* stibnite Sb2S3: PBE+D3 bulk modulus B 34 GPa; vs experiment: bulk modulus 27.2 GPa (300 K, synchrotron powder XRD)